Simulation summary

WNbS₄ (space group P6̄m2), +0.5% biaxial strain in the (0001) plane / PBE+D3(BJ) / unit cell dimension a: 3.241 Å / c-axis length: 11.98 Å / calculated density: 6.173 g/cm³ / mean distance to the closest neighbouring atom: 2.438 Å / minimum first-shell distance around Nb: 2.452 Å / longest Nb–X distance (X = first-shell neighbor): 2.452 Å
ZnWO4 (space group P2/c), -0.5% biaxial strain in the (001) plane / PBE / computed bandgap energy: 2.85 eV
TaNbC₂ (space group R3̄m), at 5 GPa / r2SCAN (remark: doubtful: it includes the strain energy of another functional's geometry) / enthalpy difference with respect to the P6̄m2 structure: -186.6 meV atom⁻¹
zinc-blende GaSb (space group F-43m), +1% biaxial strain in the (001) plane / PBEsol (remark: without LO-TO splitting) / highest optical phonon frequency at Γ: 220 1/cm; vs lab value: unstrained GaSb (zinc blende, F-43m): highest zone-centre phonon = 225.6 cm⁻¹ (Raman scattering)
Hf2ZrTiSe8 (space group I-4) / PBE (remark: doubtful: it includes the strain energy of another functional's geometry) / enthalpy of formation: -0.98 eV/atom
Ta₃VO₁₀ (space group Cm) / PBEsol (remark: doubtful) / hole effective mass mh* harmonically averaged over directions: 1.743 mₑ
FeCo (space group Pm3̄m) / PBEsol (remark: without LO-TO splitting) / highest optical phonon frequency at Γ: 249 1/cm
Zr₂InC MAX phase / LDA / mean density of states in a window of roughly ±0.2 eV centred on EF: 0.287 states/eV per atom
TiMoSi2 (space group P21/m), -3.6% uniaxial strain along [001], other dimensions held / MACE-MPA-0 (machine-learned potential) (remark: doubtful: it relaxed to a cell whose proportions differ from the given one's by over 8%) / strain-induced change in total energy: 15.29 meV atom⁻¹ / uniaxial tensile stress (negative in compression): -9.770 GPa
In₃GaSe₄ (space group Cmmm), +1.5% uniaxial strain along [001] / PBEsol / mean density of states in a window of roughly ±0.2 eV centred on EF: 0.401 states/eV per atom / strain-induced change in total energy: 0.834 meV atom⁻¹ / uniaxial tensile stress (negative in compression): 0.696 GPa
Li3Cd (space group Fm-3m) / PBE / V/N: 18.3 A^3/atom
HfVNb2N4 (space group Pmm2) / r2SCAN / V/N: 10.4 A^3/atom
Ni₃Fe (space group I4/mmm) / PBEsol / computed bandgap energy: 0.00 eV
Y₃Sc₄GaN₈ (space group Pmmm), +2% uniaxial strain along [100], other dimensions held / PBEsol / mean distance to the closest neighbouring atom: 2.264 Å / minimum first-shell distance around N: 2.217 Å / longest N–X distance (X = first-shell neighbor): 2.395 Å
InGaAlAs₃ (space group P3m1), +1.5% uniaxial strain along [11-20] / PBE (remark: without LO-TO splitting) / highest optical phonon frequency at Γ: 346 1/cm
LaBC (space group I4mm) / PET-OMat-S (machine-learned potential) (remark: without LO-TO splitting) / highest optical phonon frequency at Γ: 1420 1/cm
Nb₂CN (space group P3m1), -3% uniaxial strain along [1-100] / r2SCAN (remark: doubtful) / mean carrier speed at the Fermi energy: 3.542 10⁵ m/s
K6RhCrF12 (space group R-3m) / LDA / conduction-band effective mass: 4.61 mₑ
Li₃LaBi₂ (space group P3̄m1), +1% biaxial strain in the (0001) plane / PET-OMat-S (machine-learned potential) (remark: without LO-TO splitting) / highest optical phonon frequency at Γ: 327 1/cm
Hf₂N (space group P4₂/mnm) / MACE-MPA-0 (machine-learned potential) / V/N: 15.5 A^3/atom
MgPb₂S₂Se (space group Imm2), +1.5% biaxial strain in the (100) plane, other dimensions held / PBE / mean distance to the closest neighbouring atom: 2.791 Å / minimum first-shell distance around Pb: 2.893 Å / longest Pb–X distance (X = first-shell neighbor): 3.191 Å
GdPbBi (space group I41/amd) / PBE+U / enthalpy of formation: -0.46 eV/atom
Al (space group Fm-3m) / PBEsol / unit cell dimension a: 4.013 Å / calculated density: 2.773 g/cm³ / mean distance to the closest neighbouring atom: 2.838 Å; vs lab value: a = 4.05 Å (fcc, 298 K, X-ray diffraction), density = 2.7 g/cm³ (fcc)
InGaSe2 (space group P4/ncc) / rev-vdW-DF2 / relative energy vs. the Cm polymorph: -4.98 meV atom⁻¹